Calculated properties

[PBEsol] α-PbCsI3 in Pm-3m: conduction-band effective mass = 0.15 mₑ
[BLYP+D3(BJ)] KLaSiS4 in P21/m, -1.5% uniaxial strain along [100], other dimensions held: calculated bandgap energy = 2.72 eV
[PBEsol] NiCoRuSi6 in P3m1, +2% isotropic strain within the (0001) plane: cell volume per atom = 13.7 Å³ per atom
[r2SCAN] MoSe2, atomically thin sheet: electron affinity χ = 4.07 eV
[r2SCAN] AlSc2N3 in Immm, -3% isotropic strain within the (001) plane: unit-cell parameter a = 2.979 angstrom, unit cell dimension b = 4.312 angstrom, lattice constant c = 9.341 angstrom, calculated density = 4.398 g/cc, ⟨d_NN⟩ = 2.109 angstrom, smallest first-neighbour distance of nitrogen = 2.072 angstrom
[MACE-MPA-0 (machine-learned potential)] W3Ta5C8 in R-3m: cell volume per atom = 10.9 Å³ per atom
[PBE+D3(BJ)] Sb in Cmce: calculated density = 6.813 g/cc, ⟨d_NN⟩ = 2.878 angstrom, unit-cell parameter a = 4.322 angstrom, unit cell dimension b = 11.98 angstrom, lattice constant c = 4.584 angstrom, mean distance between the antimony site and the 3 closest atoms = 2.904 angstrom [experiment: Sb (Cmce): a = 4.3, c = 4.7 Å (film, 2.1 nm, LEED, on the paper's own axes); Sb (antimony, A7 (arsenic type), R-3m): density 6.7 g/cm³]
[PBEsol] PtPdTe2 in P-3m1, ε_[1-100] = +1.2%, uniaxial: unit-cell parameter a = 4.204 angstrom, lattice constant c = 5.591 angstrom, calculated density = 10.91 g/cc, ⟨d_NN⟩ = 2.769 angstrom, smallest first-neighbour distance of platinum = 2.760 angstrom, maximum first-shell bond length around platinum = 2.796 angstrom
[LDA] Re3WS3Se5 in Pm: calculated bandgap energy = 0.00 eV
[PBE] SrMg2N2 in P-3m1, -3.6% biaxial strain in the (0001) plane (remark: without LO-TO splitting): highest Γ-point phonon frequency = 494 cm^-1
[PET-OMat-S (machine-learned potential)] GaSc2Y3N6 in P3m1 (remark: without LO-TO splitting): highest Γ-point phonon frequency = 594 cm^-1
[r2SCAN] AgCl in Pm-3m: relative energy E_rel (reference: Cmcm structure) = 93.39 meV per atom
[PBE+D3(BJ)] Hf2ZrTaSe8 in P2/m, +1% uniaxial strain along [010], other dimensions held (remark: doubtful): average DOS within approximately ±0.4 eV of the Fermi level = 0.271 states/eV per atom
[PBE] Ir2Ag3LiO6 in C2/m, under uniaxial strain of -3% in the [010] direction, other dimensions fixed: net magnetization = 0.17 μ_B/atom
[PBE] BaCr2As2 in I4/mmm: cell volume per atom = 21.6 Å³ per atom
[LDA] WMoO6 in Imma, +1.2% uniaxial strain along [001]: calculated minimum direct band gap = 0.164 eV
[PW91+U] FeSrCO2 in P4/mmm, ε_[001] = -4.5%, uniaxial: net magnetization = 0.40 μ_B/atom
[PBEsol] PbSi5C6 in P3m1, +0.8% isotropic strain within the (10-10) plane: lattice constant c = 15.88 angstrom, calculated density = 5.003 g/cc, ⟨d_NN⟩ = 1.912 angstrom, smallest first-neighbour distance of carbon = 1.838 angstrom, maximum first-shell bond length around carbon = 1.944 angstrom, relative change in the (10-10) interplanar spacing = -0.303 %
[PBEsol] RuCoSi2 in Pmm2, in the CoNiSi2 lattice: average DOS within approximately ±0.2 eV of the Fermi level = 0.680 states/eV per atom, mean Fermi speed = 2.641 10⁵ m/s, electron spin polarization in an energy window around E_F = -0.16 %, largest atomic spin magnetic moment = 0.464 μ_B
[r2SCAN] TiCaO3 in P4mm: calculated minimum direct band gap = 3.310 eV [experiment: TiCaO3 (orthorhombic perovskite, Pnma): smallest direct gap 3.5 eV (Gamma-Gamma, approximate)]
[PBEsol] LaCoAl4 in Pmma, -0.8% uniaxial strain along [001]: cell volume per atom = 17.6 Å³ per atom [experiment: unstrained LaCoAl4 (Pmma): volume 18.40 Å³/atom (diffraction)]
[PBEsol] orthorhombic ZnSb, ε_[100] = -1%, uniaxial: cell volume per atom = 23.6 Å³ per atom [experiment: unstrained ZnSb (Pbca): volume 24.41 Å³/atom (diffraction)]
[GW (G0W0@PBE)] NaLi2F3 in Immm: calculated minimum direct band gap = 11.85 eV
[PBEsol] tetrataenite (FeNi): average DOS within approximately ±0.2 eV of the Fermi level = 0.626 states/eV per atom, mean Fermi speed = 4.631 10⁵ m/s, electron spin polarization in an energy window around E_F = -31.06 %, G_H = 104.7 GPa, Young's modulus (Voigt–Reuss–Hill average) = 268.6 GPa, stiffness matrix element C11 = 385.3 GPa
[PBE] B3NP2 in P3m1, ε_[11-20] = -0.75%, uniaxial: hole effective mass (harmonic mean over directions) = 0.348 mₑ, E_strained − E_unstrained = 0.560 meV per atom, tension-positive uniaxial stress = -2.343 GPa
[PBE] Pd3V in I4/mmm: cell volume per atom = 14.7 Å³ per atom
[SevenNet-0 (machine-learned potential)] ScAlO3 in C2/m (remark: without LO-TO splitting): highest Γ-point phonon frequency = 743 cm^-1
[PBE] HgSiSb2 in R3m, at a pressure of 1.5 GPa: average DOS within approximately ±0.2 eV of the Fermi level = 0.353 states/eV per atom
[PBEsol] ZrS2 in P21/c, +0.8% isotropic strain within the (010) plane: conduction-band effective mass = 0.54 mₑ
[PBEsol] L21 SnCuNi2: average DOS within approximately ±0.2 eV of the Fermi level = 0.552 states/eV per atom, mean Fermi speed = 6.091 10⁵ m/s
[PET-OMat-S (machine-learned potential)] WHf3O8 in Amm2 (remark: without LO-TO splitting): highest Γ-point phonon frequency = 652 cm^-1
[HSE06] SnPbO2, atomically thin sheet: calculated bandgap energy = 3.29 eV